Compound; Space group; Theory; Remark; Result; lab value
calcite calcium carbonate; -; revPBE; -; high-frequency dielectric constant ε∞ 2.66; electronic permittivity = 2.683 (calcite, in the basal plane, extrapolated from visible refractive index, refractive index dispersion)
Bi2CdS4 (bismuth cadmium sulfide); C2/m, No. 12; r2SCAN+rVV10, corrected for spin-orbit coupling; -; computed energy band gap 1.2 eV; -
Gd-Ni compound GdNi; Cmcm, No. 63; MACE-MPA-0 (a learned potential that was trained on PBE), at its own relaxed structure and not DFT's; -; formation energy -0.4 eV/atom; formation enthalpy = -60 kJ/mol (298 K, high temperature calorimetry)
BaFeF4; Cmc21; r2SCAN+D3; -; "unit cell dimension a 4.298 Å; b-axis lattice constant 14.761 Å; lattice parameter c 5.654 Å"; a = 4.24 Å (on the paper's own axes)
jadarite NaLiHSiB3O8; -; LDA; -; "unit cell dimension a 6.640 Å; b-axis lattice constant 13.655 Å; lattice parameter c 7.555 Å; interaxial angle β 124.28 degrees"; -
Pb4V2O4(Se2O5)(SeO3)4; Fdd2, No. 43; r2SCANh; -; formation energy -1.3 eV/atom; -
CrP4 (chromium tetraphosphide); C2/c, No. 15; HSE06+D3; in its own antiferromagnetic order; magnetic moment per atom 0.0 μB/atom; -
HgTe; F-43m; RPBE; -; average volume per atom 39 Å³ per atom; volume = 33.70 Å³/atom (diffraction)
B6P (boron subphosphide); R-3m, No. 166; r2SCAN0; -; Debye temperature θD 1429 K; Debye temperature = 1160 K (boron carbide type, from elastic constants, sound velocities)
γ-indium(II) selenide; R3m, No. 160; revPBE+D3; -; average volume per atom 29 Å³ per atom; -
dolomite CaMg(CO3)2; R-3; BEEF-vdW, with its ensemble's spread; -; formation energy -2.2 eV/atom; formation enthalpy = -2.411 eV/atom (298.15 K)
Gd-Pd compound GdPd3; Pm-3m, No. 221; vdW-DF3-opt2; -; site-resolved spin magnetic moment of Gd 6.93 μ_B; -
AsSeI; P2_1/c, No. 14; vdW-DF-cx; -; formation energy -0.2 eV/atom; -
hcp osmium; -; PET-OMat, Reuss's bound at 300 K, on a structure that the potential relaxed and DFT didn't; -; B0 376 GPa; bulk modulus = 418 GPa (hcp)
Fe2GeO4 (iron(II) orthogermanate); Fd-3m, No. 227; r2SCAN0; -; formation energy -1.9 eV/atom; -
chalcopyrite cadmium germanium diphosphide; -; GGA-PBEsol; -; formation energy -0.1 eV/atom; formation enthalpy = -97.2 kJ/mol
eta-AuSn4; Ccce; GGA-PBE; -; average volume per atom 26 Å³ per atom; AuSn4 (Aea2): volume = 24.84 Å³/atom (diffraction)
chalcopyrite cadmium silicon diarsenide; I-42d, No. 122; GGA-PBE; -; "unit cell dimension a 5.967 Å; lattice parameter c 11.079 Å"; a = 5.884, c = 10.882 Å (chalcopyrite, 298 K)
marcasite-type osmium diantimonide; -; vdW-DF3-opt2; -; "unit cell dimension a 5.989 Å; b-axis lattice constant 6.737 Å; lattice parameter c 3.237 Å"; a = 5.941, b = 6.687, c = 3.211 Å (diffraction, on the paper's own axes)
V2C; Pbcn; rev-vdW-DF2; -; formation energy -0.5 eV/atom; V2C (phase not stated): formation enthalpy = -146 kJ/mol (298 K)
Sr(NO3)2 (strontium dinitrate); Pa-3, No. 205; LAK; -; unit cell dimension a 7.748 Å; a = 7.78 Å (293 K)
KSbSe2; P-1, No. 2; r²SCAN; -; average volume per atom 32 Å³ per atom; volume = 30.48 Å³/atom (diffraction)
inverse spinel CuFe2O4; Imma; PBE0; -; formation energy -1.5 eV/atom; CuFe2O4 (phase not stated): formation enthalpy = -966.5 kJ/mol (298 K)
Ag3PO4 (silver(I) phosphate); P-43n, No. 218; LAK; -; average volume per atom 14 Å³ per atom; volume = 13.68 Å³/atom (diffraction)
Zn2Te3O8; C2/c, No. 15; r2SCAN0; -; computed energy band gap 5.9 eV; band gap = 3.75 eV (single crystal, optical absorption)
BaSrTi2O6 (BST 50/50); Fm-3m, No. 225; r2SCAN+D3; -; average volume per atom 12 Å³ per atom; -
Fe2P; P-62m; vdW-DF2; -; B0 170 GPa; bulk modulus = 165 GPa (powder)
GdAlO3 perovskite; Pnma; AM05; -; "unit cell dimension a 5.318 Å; b-axis lattice constant 7.434 Å; lattice parameter c 5.230 Å"; a = 5.305, b = 7.449, c = 5.254 Å (295 K, diffraction, on the paper's own axes)
CsCl-type LaAg; -; revTPSS; -; unit cell dimension a 3.772 Å; a = 3.814 Å (CsCl type, polycrystal, 298 K, X-ray diffraction)
fcc palladium; -; LAK; -; site-resolved spin magnetic moment of Pd 0.46 μ_B; -
K2WO4 (potassium wolframate); C2/m, No. 12; r2SCAN+rVV10, corrected for spin-orbit coupling; -; formation energy -2.4 eV/atom; formation enthalpy = -1581 kJ/mol
antifluorite dimagnesium germanide; Fm-3m, No. 225; BEEF-vdW; -; B0 50 GPa; bulk modulus = 54.6 GPa (Voigt average from measured stiffnesses)